| formula | symmetry | system | measured | theory | volume [Å³/atom] |
|---|---|---|---|---|---|
| BaLiAs | P63/mmc | - | - | r2SCAN | 27.3 |
| hexagonal titanium diboride | - | -0.75% [11-20] uniaxial strain | unstrained TiB2 (P6/mmm): volume 8.59 Å³/atom (diffraction) | r²SCAN+rVV10 | 8.5 |